Computed values

Within PBEsol, MoO2 in Fm-3m is found to have a total magnetic moment per atom of 0.67 Bohr magnetons per atom.

tetragonal NbCrPt₆ in P4/mmm, no. 123 was studied in rev-vdW-DF2, where its total magnetic moment per atom equals 0.43 Bohr magnetons per atom.

Within TASK, hexagonal ZrMnGaC in P-6m2, no. 187 is found to have a total magnetic moment per atom of 0.64 Bohr magnetons per atom.

orthorhombic MgLa₂Co₂ in Cmmm, no. 65 (ferromagnetic) was studied in optB88-vdW, where its total magnetic moment per atom equals 0.26 Bohr magnetons per atom.

tetragonal NaV₂S₂O in P4/mmm, no. 123 was studied in r²SCAN+D3(BJ)-ATM, where its total magnetic moment per atom equals 0.00 Bohr magnetons per atom.

Within PBEsol, Sr3Cr2O8 in R-3m (+0.75% uniaxial strain along [0001]) is found to have a total magnetic moment per atom of 0.15 Bohr magnetons per atom. Measurements on unstrained Sr3Cr2O8 (monoclinic, orbitally ordered, C2/c) find a saturation moment per atom of 0.1515 μB (single crystal, in a saturating field, 1.5 K, pulsed high-field magnetisation).

tetragonal Sc₂MnCuC in P4/mmm, no. 123 was studied in PBEsol (remark: not the ground state), where its total magnetic moment per atom equals 0.26 Bohr magnetons per atom.

Within PBEsol, tetragonal Sr₂Co₃Sb₄ in P-4m2, no. 115 (remark: doubtful) is found to have a total magnetic moment per atom of 0.21 Bohr magnetons per atom.

VS2 in R3m (at 0.5 GPa) was studied in r2SCAN, where its total magnetic moment per atom equals 0.32 Bohr magnetons per atom.

hexagonal Pd₅Ni in P-62m, no. 189 was studied in PBEsol, where its total magnetic moment per atom equals 0.45 Bohr magnetons per atom.

Within PBEsol+SOC, tetragonal NpFe₂Si₂ in I4/mmm, no. 139 ((001)-plane biaxial strain: +1.5%) (remark: doubtful) is found to have a total magnetic moment per atom of 0.00 Bohr magnetons per atom.

Gd2B3C2 in Cmmm (+1.5% uniaxial strain along [001]) was studied in HSE06, where its total magnetic moment per atom equals 2.06 Bohr magnetons per atom.